DFT results

RbKAl2F8 (Cmmm, No. 65) was studied in SevenNet-0 (machine-learned potential) (remark: without LO-TO splitting), where its top zone-centre optical mode equals 634 1/cm.
Within PBE, SnC (tin carbide) (R3m, No. 160) is found to have a calculated energy band gap of 0.68 eV.
Within PBE, Sn (tin) (Pm-3m, No. 221) (remark: doubtful) is found to have a DOS within ~0.2 eV of EF of 0.602 states/eV per atom.
MgZnF4 (Cmmm, No. 65) (uniaxial strain ε = -1.6% along [010]) was studied in PBE, where its calculated energy band gap equals 5.09 eV.
As measured, LiInTe2 (tetragonal, I-42d) has a density of 4.87 g/cm³. LiInTe2 (lithium indium telluride) (Imma, No. 74) was studied in PBEsol, where its ρ_calc equals 5.977 g/cc, its average nearest-neighbor distance ⟨dNN⟩ equals 2.919 angstrom, its length of lattice vector a equals 8.348 angstrom, its lattice parameter b equals 11.90 angstrom and its cell length c equals 8.436 angstrom.
CSi3 (P-4m2) (at 3 GPa) was studied in LDA, where its total density of states (TDOS) at EF equals 0.127 states/eV per atom.
Within PET-OMat-S (machine-learned potential), TaNb2V3N6 (Pm) (remark: without LO-TO splitting) is found to have a top zone-centre optical mode of 702 1/cm.
Measurements on Pt (Fm-3m) find a C44 of 76.5 GPa (single crystal, 300 K), a Poisson's ratio of 0.387 (polycrystal, 291 K, pure, cast), a longitudinal speed of sound of 3.96 km/s (polycrystal, 293 K), a transverse speed of sound of 1730 m/s (293 K) and a Debye temperature of 234 K (bulk value, not surface). fcc platinum was studied in MS2, where its c44 equals 68.88 GPa, its VRH Poisson's ratio equals 0.405, its longitudinal sound velocity vl (polycrystalline) equals 4.175 km/s, its isotropic aggregate VS equals 1.665 km/s and its Debye temperature from elastic constants equals 228.3 K.
Within HSE03, Mn2SeTe (P-4m2, No. 115) (with the lattice vectors of Zn2SeTe) is found to have a total magnetic moment per atom of 2.50 μB per atom.
CsCl-type ScAl was studied in optB86b-vdW, where its DOS within ~0.2 eV of EF equals 0.403 states/eV per atom and its average Fermi velocity equals 4.509 10⁵ m/s.
Experiment gives MgTe (F-43m) a band gap of 3.6 eV. Within GW (G₀W₀@LDA), B8 magnesium telluride is found to have a calculated Eg^dir of 2.547 eV.
Within PBEsol, Co2NiAg (P3m1, No. 156) (uniaxial strain ε = +1% along [0001]) is found to have a cell volume per atom of 12.2 Å³/atom.